Simulation summary

We ran DFT (PBEsol) on scheelite-type YVO$_{4}$ (+1.2% biaxial strain in the (100) plane) (remark: doubtful) and found that its m$_{e}$* is 2.91 mₑ.
When hexagonal ZnTe (P6$_{3}$mc, No. 186) is calculated with DFT-LDA, the m$_{e}$* is 0.08 mₑ. In the lab, ZnTe (F-43m) shows an electron mass of 0.13 m_e.
We ran MACE-MPA-0 (machine-learned potential) on Pt$_{5}$Co$_{2}$SiGe$_{3}$ (P3m1, No. 156) and found that its volume per atom is 15.3 A^3/atom.
We ran SCAN on dimorphite (As4S3) (Pnma) (+1% biaxial strain in the (001) plane) and found that its m$_{e}$* is 1.10 mₑ.
We ran HSE06 hybrid DFT on Ag$_{2}$NiAu (P4/mmm, No. 123) and found that its volume per atom is 15.8 A^3/atom.
When LaMnAl$_{6}$ (P4/mmm, No. 123) (spins ferromagnetic) is calculated with DFT-LDA, the enthalpy of formation is -0.21 eV atom⁻¹.
We ran HSE06 hybrid DFT on InYSe$_{2}$ (C2/c, No. 15) (on the lattice of InBiSe2) and found that its density of electronic states g(E) within roughly 0.2 eV on either side of the Fermi level is 0.109 states/eV per atom.
We ran DFT (PBEsol) on Cu$_{2}$HgZrS$_{2}$Te$_{2}$ (C2, No. 5) (-2.25% uniaxial strain along [001], other dimensions held) and found that its m$_{e}$* is 0.33 mₑ.
We ran HSE06 hybrid DFT on YGaGe (P6$_{3}$/mmc, No. 194) (on the lattice of YSiGe) and found that its theoretical energy band gap is 0.00 eV.
When Sn$_{2}$Cd$_{3}$Se$_{3}$Te$_{2}$ (R3m, No. 160) is calculated with PET-OMat-S (machine-learned potential), the enthalpy of formation is -0.37 eV atom⁻¹.
When Ta$_{7}$NbC$_{4}$ (Pm, No. 6) is calculated with HSE06 hybrid DFT, the volume per atom is 13.7 A^3/atom.
We ran HSE06 hybrid DFT on Sn$_{3}$Pb$_{3}$S$_{2}$Te$_{4}$ (Pm, No. 6) (+1% uniaxial strain along [100]) and found that its theoretical energy band gap is 0.27 eV.